[r2SCAN+rVV10] chalcopyrite CdSnAs2 (I-42d): interband part of Im ε(ω) at a photon energy of 0.5 eV = 2.5, interband part of Im ε(ω) at a photon energy of 0.75 eV = 2.6, interband part of Im ε(ω) at a photon energy of 1 eV = 3.0, interband part of Im ε(ω) at a photon energy of 1.25 eV = 3.7, interband part of Im ε(ω) at a photon energy of 1.5 eV = 5.3, interband part of Im ε(ω) at a photon energy of 2 eV = 14
[r2SCAN+U+rVV10] sanguite (KCuCl3) (P21/c): atomic volume = 24 Å3/atom; vs experimental value: volume = 24.06 Å³/atom (diffraction)
[r2SCAN meta-GGA] Hf3IrZn2 (#164): elastic modulus c11 = 224 GPa, elastic modulus c12 = 134 GPa, elastic modulus c13 = 97.7 GPa, elastic modulus c33 = 266 GPa, elastic modulus c44 = 23.5 GPa, elastic modulus c14 = 21.0 GPa
[r2SCAN meta-GGA] VZn2 (#139): normalized volume derivative of the magnetic moment, (V/M)(dM/dV) = 1.98, bulk modulus under hydrostatic loading = 111 GPa